Task: estimate the r2SCAN meta-GGA result for Sr3SiO5 (tristrontium silicate) (space group I4/mcm).
Answer: low-frequency dielectric constant 19

Task: estimate the DFT-LDA result for NiSi2 (nickel disilicide) (space group Fm-3m).
Answer: mean atomic volume 13 Å³ per atom
Experimentally, it has a volume of 13.17 Å³/atom (diffraction).